* NiAl2 (space group Immm), (001) surface, 12.0 Å film: MEAM (force field) surface formation energy 1.12 J/m2
* rock-salt CaSe (space group No. 225): LDA calculated band gap Eg 1.90 eV; vs experimental value: band gap = 3.85 eV (NaCl type, single crystal, 2 K, indirect, X conduction band to Γ valence band)
* PbSnI6 (space group No. 146), two-dimensional (2D) nanosheet, 2 layers: LDA calculated Eg (direct) 0.838 eV
* In2GaN3(100) slab (space group No. 36), 10.4 Å film: PBEsol ionisation energy 5.27 eV
* BeCdSSe(11-20) slab (space group No. 160), 3.9 Å film: PBE0@PBE EA 2.78 eV
* ZrAs2(001) slab (space group No. 62), 13.5 Å film: PBEsol (remark: doubtful) DOS near EF (about ±0.2 eV) 0.109 states/eV per atom
* 24H-CdI2 (space group No. 156), two-dimensional (2D) nanosheet, 2 layers: PBE+D3(BJ) ionisation energy 6.25 eV
* RbKCl2 (space group P4/mmm), (110) surface, 16.4 Å film: PBE surface formation energy 0.10 J/m2
* Hg2AsI (space group No. 160): PBEsol cell length a 4.501 Å, cell length c 22.86 Å
* RhSi(001) slab (space group No. 14), 10.2 Å film: RPBE work function Φ 4.48 eV
* HfZrO4 (space group No. 115): HSE06 calculated band gap Eg 5.97 eV
* BiPd(11-20) slab (space group No. 194), 6.5 Å film: WC (remark: doubtful: it includes the strain energy of another functional's geometry) surface formation energy 0.98 J/m2
* ZrTiSi2 (space group No. 26), arsenic dopant on a silicon site (AsSi) (next to 2 Si, 3 Ti and 4 Zr), 1 in 16: MACE-MPA-0 (machine-learned potential) ΔE_sub 0.15 eV
* NbWSe2Te2 (space group No. 156), antimony dopant on a tellurium site (SbTe) (next to 3 Nb), 1 in 8: vdW-DF (remark: doubtful: it includes the strain energy of another functional's geometry) ΔE_sub 1.09 eV
* NbMoCo6 (space group No. 187), platinum dopant on a cobalt site (PtCo) (site 2 of 2), 1 in 18: r²SCAN (remark: doubtful: the cells may be in different spin or electronic states, so their differences needn't come from the stated change) volumetric strain based on volume per atom 3.754 %
* MnZn (space group No. 221): PET-OMat-S (machine-learned potential) (remark: not the ground state) atomic volume 13.6 Å³/atom; vs experimental value: volume = 14.47 Å³/atom (diffraction)
* In2PBr (space group No. 31): PET-OMAD-S (machine-learned potential) GH 13.83 GPa, polycrystalline Young's modulus (Hill) 35.57 GPa, Poisson's ratio (Hill) 0.286, isotropic aggregate VP 2.937 km/s, aggregate shear-wave velocity VS 1.607 km/s, Debye temperature from elastic wave velocities 179.2 K
* Ga4Al4P7As (space group P3m1), Ge substituting for P (site 3 of 7), 4.76% Ge: PBEsol (remark: doubtful) total spin moment per cell 0.044 μ_B, maximum local spin moment 0.008 μ_B
* Ta2V (space group I4/mmm), (110) surface, 9.0 Å film: PBE work function Φ 4.90 eV
* KInS2 (space group R-3m), (11-20) surface, 7.8 Å film: LDA EA 3.07 eV
* Mg2Sc2AlGaO8 (space group No. 6): MACE-MPA-0 (machine-learned potential) GH 69.77 GPa, polycrystalline Young's modulus (Hill) 182.8 GPa, frequency of the highest optical mode at Γ in the computed cell 645.7 cm⁻¹, mixing energy relative to MgScGaO4 and MgScAlO4 in the R3m structure -1.448 meV atom⁻¹
* HfZrC2(10-10) slab (space group No. 166), 5.7 Å film: PBE DOS near EF (about ±0.2 eV) 0.631 states/eV per atom
* In3AlGaAsSb4 (space group No. 8): PET-MAD-S 1.6 (machine-learned potential) formation enthalpy -0.26 eV atom⁻¹
* SnGeHf2O8 (space group No. 44): r²SCAN atomic volume 11.7 Å³/atom